Compound & Space group & Theory & Remark & Result & measured \\
\hline
Cr5B3 & I4/mcm & hybrid DFT (HSE06) & - & E_form 0.11 eV/atom & formation enthalpy = -248.9 kJ/mol (tetragonal, 298 K) \\
Fe2Mo3O8 & P63mc & revPBE & in its own antiferromagnetic order & net magnetic moment μ 0.00 μB per atom & - \\
ScNi & Pm-3m & DFT (PBE) & - & cell length a 3.169 Å & a = 3.171 Å (polycrystal, X-ray diffraction) \\
hcp zinc & - & BEEF-vdW & - & longitudinal elastic wave velocity 3.72 km/s; transverse sound velocity vt 2.19 km/s; Debye temp. 269 K & longitudinal speed of sound = 4.17 km/s (polycrystal, 293 K), transverse speed of sound = 2421 m/s (293 K), Debye temperature = 327 K (hcp, approximate) \\
L10 PtHg & - & DFT (PBEsol) & - & longitudinal elastic wave velocity 3.51 km/s; transverse sound velocity vt 1.48 km/s; Debye temp. 192 K & PtHg (phase not stated): Debye temperature = 206 K (from two-phase Hg63Pt37 sample, Mössbauer recoil-free fraction) \\
BaV2O6·H2O & P212121 & B3LYP, Reuss's bound, as under hydrostatic pressure & it relaxed far from the starting structure & bulk modulus 16 GPa & - \\
Heusler Co2FeGa & - & rVV10 & - & E_form -0.19 eV/atom & formation enthalpy = -103.2 kJ/mol (powder, 298 K, high-temperature direct synthesis calorimetry) \\
Cr23C6 & Fm-3m & rVV10 & - & net magnetic moment μ 0.00 μB per atom & - \\
alpha-CoI2 & P-3m1 & DFT-LDA & - & spin magnetic moment μS on the cobalt atom 0.83 Bohr magnetons & - \\
defect chalcopyrite ZnGa2Se4 & I-4 & AM05 & - & cell volume per atom 24.0 Å3/atom & - \\
InF3 (indium fluoride) & R-3c & MS2 & - & E_form -2.42 eV/atom & formation enthalpy = -1189 kJ/mol \\
zinc-blende ZnSe & F-43m & MS2 & - & cell volume per atom 22.5 Å3/atom & volume = 22.76 Å³/atom (diffraction) \\